DFT results

Within DFT (r2SCAN), tetragonal Sc5Co4Si10 (space group P4/mbm) (remark: metallic, and in good metals electrons carry most of the heat) is found to have an electronic contribution to the thermal conductivity (WF law, PBEsol, 300 K) of 10 W m-1 K-1, a Pugh's ratio B/G of 1.75, a compressional wave velocity of 7.46 km s⁻¹, a transverse wave speed c_T of 4.24 km s⁻¹, an average sound speed v_avg of 4.72 km s⁻¹, a θ_D of 573 K and a minimal lattice thermal conductivity (k_min) of 1.5 W m-1 K-1.
hcp Ni (space group P63/mmc) was studied in DFT (r2SCAN) (remark: metallic, and in good metals electrons carry most of the heat), where its electronic contribution to the thermal conductivity (WF law, PBEsol, 300 K) equals 310 W m-1 K-1, its Pugh's ratio B/G equals 2.35, its compressional wave velocity equals 6.03 km s⁻¹, its transverse wave speed c_T equals 3.15 km s⁻¹, its average sound speed v_avg equals 3.52 km s⁻¹, its θ_D equals 478 K and its minimal lattice thermal conductivity (k_min) equals 1.4 W m-1 K-1. As measured, Ni (Fm-3m) has a longitudinal speed of sound of 5.63 km/s (polycrystal, 293 K), a transverse speed of sound of 3000 m/s (298 K), a mean speed of sound of 3.367 km/s (Debye average of CRC Handbook measured speeds) and a Debye temperature of 450 K (calorimetric, low-temperature limit).
Within DFT (r2SCAN), orthorhombic TaAl (space group Cmmm) (remark: metallic, and in good metals electrons carry most of the heat) is found to have a κ_e (Wiedemann–Franz, 300 K) of 78 W m-1 K-1, a Pugh's ratio B/G of 2.48, a compressional wave velocity of 4.96 km s⁻¹, a transverse wave speed c_T of 2.54 km s⁻¹, an average sound speed v_avg of 2.85 km s⁻¹, a θ_D of 332 K and a minimal lattice thermal conductivity (k_min) of 0.86 W m-1 K-1.
monoclinic Ca2AuGa3 (space group Cm) was studied in DFT (r2SCAN) (remark: metallic, and in good metals electrons carry most of the heat), where its κ_e (Wiedemann–Franz, 300 K) equals 23 W m-1 K-1, its Pugh's ratio B/G equals 1.68, its compressional wave velocity equals 4.22 km s⁻¹, its transverse wave speed c_T equals 2.43 km s⁻¹, its average sound speed v_avg equals 2.70 km s⁻¹, its θ_D equals 291 K and its minimal lattice thermal conductivity (k_min) equals 0.66 W m-1 K-1.
Within DFT (r2SCAN), tetragonal CoRu4Al5 (space group P4/mmm) (remark: metallic, and in good metals electrons carry most of the heat) is found to have a κ_e (Wiedemann–Franz, 300 K) of 78 W m-1 K-1, a Pugh's ratio B/G of 1.80, a compressional wave velocity of 6.86 km s⁻¹, a transverse wave speed c_T of 3.87 km s⁻¹, an average sound speed v_avg of 4.31 km s⁻¹, a θ_D of 546 K and a minimal lattice thermal conductivity (k_min) of 1.5 W m-1 K-1.
Within DFT (r2SCAN), trigonal Ti6ON2 (space group P-31m) (remark: metallic, and in good metals electrons carry most of the heat) is found to have a κ_e (Wiedemann–Franz, 300 K) of 15 W m-1 K-1, a Pugh's ratio B/G of 1.86, a compressional wave velocity of 8.14 km s⁻¹, a transverse wave speed c_T of 4.56 km s⁻¹, an average sound speed v_avg of 5.07 km s⁻¹, a θ_D of 655 K and a minimal lattice thermal conductivity (k_min) of 1.8 W m-1 K-1.
Within DFT (r2SCAN), tetragonal CaRu2SiP (space group I4mm) (remark: metallic, and in good metals electrons carry most of the heat) is found to have a κ_e (Wiedemann–Franz, 300 K) of 27 W m-1 K-1, a Pugh's ratio B/G of 1.53, a compressional wave velocity of 6.25 km s⁻¹, a transverse wave speed c_T of 3.69 km s⁻¹, an average sound speed v_avg of 4.09 km s⁻¹, a θ_D of 480 K and a minimal lattice thermal conductivity (k_min) of 1.2 W m-1 K-1.
Within DFT (r2SCAN), tetragonal ZrIn (space group P4/mmm) (remark: metallic, and in good metals electrons carry most of the heat) is found to have a κ_e (Wiedemann–Franz, 300 K) of 49 W m-1 K-1, a Pugh's ratio B/G of 1.83, a compressional wave velocity of 4.73 km s⁻¹, a transverse wave speed c_T of 2.66 km s⁻¹, an average sound speed v_avg of 2.95 km s⁻¹, a θ_D of 314 K and a minimal lattice thermal conductivity (k_min) of 0.71 W m-1 K-1.
Within DFT (r2SCAN), monoclinic Sc6GeSe5 (space group C2/m) (remark: metallic, and in good metals electrons carry most of the heat) is found to have a κ_e (Wiedemann–Franz, 300 K) of 25 W m-1 K-1, a Pugh's ratio B/G of 1.66, a compressional wave velocity of 5.51 km s⁻¹, a transverse wave speed c_T of 3.18 km s⁻¹, an average sound speed v_avg of 3.53 km s⁻¹, a θ_D of 384 K and a minimal lattice thermal conductivity (k_min) of 0.88 W m-1 K-1.
cubic MoZn6 (space group Fm-3m) was studied in DFT (r2SCAN) (remark: metallic, and in good metals electrons carry most of the heat), where its κ_e (Wiedemann–Franz, 300 K) equals 13 W m-1 K-1, its Pugh's ratio B/G equals 2.10, its compressional wave velocity equals 4.93 km s⁻¹, its transverse wave speed c_T equals 2.66 km s⁻¹, its average sound speed v_avg equals 2.97 km s⁻¹, its θ_D equals 352 K and its minimal lattice thermal conductivity (k_min) equals 0.90 W m-1 K-1.
hexagonal YPt6B2 (space group P6/mmm) was studied in DFT (r2SCAN) (remark: metallic, and in good metals electrons carry most of the heat), where its κ_e (Wiedemann–Franz, 300 K) equals 89 W m-1 K-1, its Pugh's ratio B/G equals 3.69, its compressional wave velocity equals 4.28 km s⁻¹, its transverse wave speed c_T equals 1.91 km s⁻¹, its average sound speed v_avg equals 2.16 km s⁻¹, its θ_D equals 253 K and its minimal lattice thermal conductivity (k_min) equals 0.70 W m-1 K-1.
Within DFT (r2SCAN), tetragonal Sr2IrAuC (space group P4/mmm) (remark: metallic, and in good metals electrons carry most of the heat) is found to have an electronic contribution to the thermal conductivity (WF law, PBEsol, 300 K) of 50 W m-1 K-1, a Pugh's ratio B/G of 2.03, a compressional wave velocity of 3.85 km s⁻¹, a transverse wave speed c_T of 2.10 km s⁻¹, an average sound speed v_avg of 2.34 km s⁻¹, a θ_D of 245 K and a minimal lattice thermal conductivity (k_min) of 0.55 W m-1 K-1.